{"formula": "MnC2N2S2", "sg": "C2/m, monoclinic", "case": "UUD spin structure", "xc": "HSE06+D3(BJ)", "calculated band gap [eV]": 3.6, "experiment": "MnC2N2S2 (C2/m): band gap = 4.2 eV (powder, diffuse reflectance)"}